{"compound": "trigonal ordered WS1.5Te0.5", "space_group": "#164", "system": "In_W (next to 6 S), 8.33% In", "method": "PBE+D3(BJ)", "calculated gap between filled and empty levels [eV]": 0.000}
{"compound": "Sc3AlN4", "space_group": "R-3m", "system": "neutral N vacancy (next to 6 Sc), 32-atom cell", "method": "PBEsol", "calculated gap between filled and empty levels [eV]": 0.000}
{"compound": "tetragonal ordered Sn0.0625Ge0.0625Si0.875", "space_group": "#115", "system": "neutral Si_Sn, 64-atom cell", "method": "GFN1-xTB (tight binding)", "calculated gap between filled and empty levels [eV]": 0.142}
{"compound": "hexagonal CeLaCl6", "space_group": "#174", "method": "r²SCAN0", "calculated gap between filled and empty levels [eV]": 5.378, "largest spin moment on one atom [μB]": 0.977}
{"compound": "monoclinic PdPtSe3S", "space_group": "#4", "method": "rev-vdW-DF2", "calculated gap between filled and empty levels [eV]": 0.095}
{"compound": "triclinic ordered AlP0.2Sb0.2As0.6", "space_group": "#1", "system": "neutral V_As (site 1 of 3), 30-atom cell", "method": "LDA", "remark": "doubtful: the moment doesn't fit the electron count, so bands are partly filled on this k-mesh", "calculated gap between filled and empty levels [eV]": 0.000}
{"compound": "hexagonal MoSSe", "space_group": "#187", "system": "As_Se (site 1 of 2), 1 in 12", "method": "LDA", "calculated gap between filled and empty levels [eV]": 0.000, "calculated widest gap near the Fermi level [eV]": 0.233, "observed": "MoSSe (P3m1): band gap = 1.96 eV (film, 1 layer, 13 K, scanning tunnelling spectroscopy)"}
{"compound": "orthorhombic Nb2O5", "space_group": "#55", "system": "N_O (site 2 of 3), 1 in 20", "method": "HSE06@PBE", "calculated gap between filled and empty levels [eV]": 1.933, "net spin moment of the cell [μB]": 1, "largest spin moment on one atom [μB]": 0.244}
{"compound": "Sn4GeSeTe4", "space_group": "Cm", "system": "Bi substituting for Sn (site 4 of 4), 1 in 12", "method": "PBEsol", "calculated gap between filled and empty levels [eV]": 0.000}
{"compound": "orthorhombic ordered Ge0.3Si0.7", "space_group": "#44", "system": "neutral V_Ge (site 1 of 2), 30-atom cell", "method": "PBE+rVV10L", "calculated gap between filled and empty levels [eV]": 0.000}
{"compound": "tetragonal GaMg6LiO8", "space_group": "#123", "system": "neutral V_O (next to 6 Mg), 32-atom cell", "method": "HSE06@PBE", "calculated gap between filled and empty levels [eV]": 1.642}
{"compound": "W2SSe3", "space_group": "P-3m1", "system": "P substituting for S, 16.7% P", "method": "PBE+D3(BJ)", "calculated gap between filled and empty levels [eV]": 0.000}